DFT results

[r2SCAN+rVV10] monoclinic KCo2TcS4 in Cm: ΔHf = -0.64 eV/atom
[r2SCAN meta-GGA] scheelite-type HfSiO4 in I41/a: ΔHf = -3.40 eV/atom; vs experiment: HfSiO4 (I41/amd): formation enthalpy = -2050 kJ/mol (powder, 298 K, drop solution calorimetry)
[r2SCAN+rVV10] tetragonal NdAgSe2 in P-42_1m: ΔHf = -1.41 eV/atom
[r2SCAN meta-GGA] monoclinic AgScZr2O6 in P2/m: ΔHf = -3.06 eV/atom
[DFT (PBE)] monoclinic LiLa2NbO6 in P2_1/c: ΔHf = -3.05 eV/atom
[r2SCAN meta-GGA] cubic Y4Ir3 in I-43d: ΔHf = -0.78 eV/atom
[r2SCAN+U] orthorhombic MgFeF6 in Cmmm: ΔHf = -2.67 eV/atom
[r2SCAN+rVV10] Nb2VO6 in P42/mnm: ΔHf = -2.87 eV/atom
[r2SCAN meta-GGA] WO(PO4) in Pnma: ΔHf = -2.30 eV/atom
[r2SCAN+rVV10] HSI in P21: ΔHf = 0.00 eV/atom
[DFT (PBE)] trigonal barium fluoride in P31m: ΔHf = -3.79 eV/atom; vs experiment: BaF2 (Fm-3m): formation enthalpy = -1207.1 kJ/mol, or -4.1703 eV/atom (298 K)
[r2SCAN meta-GGA] monoclinic Na3AlTi2O6 in C2/m, no spin: ΔHf = -2.67 eV/atom